Calculations on a nanosheet of magnesium iodide (uniaxial strain εyy = -1.6%, y in-plane and ⊥ shortest lattice vector) with HSE06@PBE yield a calculated band gap of 4.5 eV.
With LAK, we obtain for Pd2Si [P63/mmc] (at 3 GPa) an electronic density of states near the Fermi level (within about 0.2 eV) of 0.395 states/eV per atom.
Calculations on LiSbCr2O6 [Cmm2] with PBE+U yield a highest spin moment of any atom of 2.160 Bohr magnetons.
Calculations on NaLaZr2O6 [P4/mmm] (P = 2 GPa) with PBE yield a calculated lowest direct bandgap of 3.378 eV.
With PET-OMat-S (machine-learned potential), we obtain for Y2PN [P4/mmm] an E_f of -1.4 eV/atom.
With r²SCAN, we obtain for Al3NPAs [P3m1] a calculated band gap of 0.0 eV.
With LDA, we obtain for Hf6C5 [C2/m] (using the Nb6C5 cell parameters) an electronic density of states near the Fermi level (within about 0.4 eV) of 0.211 states/eV per atom.
With PBEsol, we obtain for VIr2TaO8 [Cmm2] an atomic volume of 11 Å³ per atom.
Calculations on Ru3Ga [Fm-3m] with vdW-DF-C09 yield a total magnetic moment per atom of 0.3 μB per atom.
With LDA, we obtain for ordered W0.5Mo0.5SeTe [Cm] (-1.2% [010] uniaxial strain) an effective mass of electrons of 0.50 m₀.
With PBE0@PBE, we obtain for molybdomenite (lead selenite) a calculated lowest direct bandgap of 4.678 eV. In the lab, it shows a band gap of 3.17 eV.
With PBE, we obtain for ordered Si0.5Ge0.125Sn0.375 [Cm] (under biaxial strain of +2.4% in the (001) plane, other dimensions fixed) a ⟨dNN⟩ of 2.547 Å, a shortest center-to-vertex distance in the Ge coordination polyhedron of 2.528 Å and a maximum distance from Ge to its first-shell neighbors of 2.685 Å.
With PBE, we obtain for Ca2TiSnO6 [Pmm2] an atomic volume of 13 Å³ per atom.
Calculations on GaIn6P7 [R3m] with PBE yield a harmonic mean of the directional hole effective masses of 0.158 m₀.
With PBEsol, we obtain for MgGeO3 [R32] (-1.2% biaxial strain in the (0001) plane) an effective mass of electrons of 0.31 m₀.
With PBEsol, we obtain for cristobalite-type boron phosphate ((001)-plane biaxial strain: -0.8%) an atomic volume of 11 Å³ per atom. As measured, unstrained BPO4 (I-4) has a volume of 10.38 Å³/atom (diffraction).
Calculations on wurtzite cadmium telluride [P63mc] (P = 1 GPa) with Stillinger-Weber (force field) (remark: without LO-TO splitting) yield a highest-frequency Γ mode without LO–TO splitting of 208 cm-1. Experiment gives CdTe (F-43m) at ambient pressure a highest zone-centre phonon of 141 cm⁻¹ (Raman scattering).
Calculations on W3Ni2Al4 [C222] with MACE-MPA-0 (machine-learned potential) yield an E_f of 0.0 eV/atom.
Calculations on manganese tungstate [Cmmm] (ferromagnetic (010) planes stacked antiferromagnetically) with PBEsol yield a total magnetic moment per atom of 0.0 μB per atom.
Calculations on MnFeNi6 [P4/mmm] with r²SCAN (remark: doubtful: it includes the strain energy of another functional's geometry) yield an E_f of -0.2 eV/atom.
Calculations on ordered Ga0.5Al0.5Sb [R3m] ((0001)-plane biaxial strain: +2%) with LAK yield a calculated lowest direct bandgap of 0.422 eV.
Calculations on Zr2GeSiO8 [P-4m2] (+3% biaxial strain in the (100) plane, other dimensions held) with PBEsol yield an E(ε) − E(0) of 27.34 meV atom⁻¹ and a mean biaxial stress (tension positive) of 5.868 GPa.
With PBEsol, we obtain for Ge2BiSbSe5 [Cm] an avg. 1NN shell distance (Se site) of 2.849 Å.
With PBE+D3(BJ), we obtain for SnSSe [C2/m] (-1% [010] uniaxial strain) a calculated lowest direct bandgap of 1.075 eV.